First-principles data

MgNiSi (space group P4/nmm) by WC → elastic tensor component C33 169.0 GPa, elastic tensor component C44 42.51 GPa, Hill-averaged Poisson ratio 0.297, longitudinal sound velocity v_l (polycrystalline) 6.234 km/s, polycrystalline shear wave velocity 3.352 km/s, Debye temperature Θ_D from the average sound velocity 451.6 K
Ti₂Mo₆CN₃ (space group C2) by r2SCAN → a 6.007 angstrom, b lattice parameter 7.946 angstrom, lattice parameter c 6.030 angstrom
C40 NbGe₂ by PBEsol+DMFT → calculated VBM–CBM gap 0.0 eV; vs experiment: band gap 0 eV (a metal, no gap)
Sc₃TiN₄ (space group Cmmm), neutral Ti-site vacancy (V_Ti), periodic cell with 32 atoms by EV93 → electronic DOS in a window of about ±0.4 eV centered on the Fermi energy 0.028 states/eV per atom
AuSnSb(001) slab (space group Pbca), d_slab = 6.6 Å by PBEsol → workfunction 4.5 eV
Y₃PdZn₃Ge₂(10-10) slab (space group P-62m), d_slab = 17.8 Å by r2SCAN → workfunction 3.0 eV
WPt₆In (space group P4/mmm), Ga substitutional on In (Ga_In), 1/4 substitution by r2SCAN → energy of substitution 0.1 eV
Ca2RhF8 (space group C2/m) by LDA → calculated VBM–CBM gap 0.0 eV